Simulation summary

MnCr2GeSe6 (R3); PBEsol; formation enthalpy: -0.36 eV atom⁻¹
La2CoAg (P21/m); PBEsol; calculated E_gap: 0.00 eV
NaAlAg2Cl6 (R3), at a pressure of 6 GPa; HSE06; calculated direct gap Eg,dir: 4.865 eV; hole effective mass (harmonic mean over directions): 2.523 mₑ
CsNO2 (P3121); r2SCAN; cell length a: 5.924 Å; c: 7.892 Å; ρ_calc: 3.716 g/cm^3; mean nearest-neighbour (NN) spacing: 1.721 Å; vs experiment: a = 5.867, c = 7.83 Å (neutron powder diffraction); CsNO2 (cubic, Pm-3m): density 3.5 g/cm³
WCl3Br (C2/m), at a pressure of 0.5 GPa; HSE06+D3 (remark: doubtful); calculated direct gap Eg,dir: 1.361 eV
D022 NbAl3 (I4/mmm), sheared by +0.75% between the [100] and [001] axes; PBEsol; average DOS within approximately ±0.2 eV of the Fermi level: 0.163 states/eV per atom; average electron speed at the Fermi level: 2.920 10⁵ m/s; strain energy per atom: 0.303 meV/atom; shear component of the stress tensor: 0.825 GPa
C8O4Se2 (Pca21), on the lattice of C8O4S2; HSE06+D3(BJ); electron effective mass m*: 2.38 mₑ
NiWO4 (P2/c), under biaxial strain of -2% in the (010) plane; SevenNet-0 (machine-learned potential); mean atomic volume: 11.0 Å³/atom; vs experiment: unstrained NiWO4 (P2/c): volume 10.65 Å³/atom (diffraction)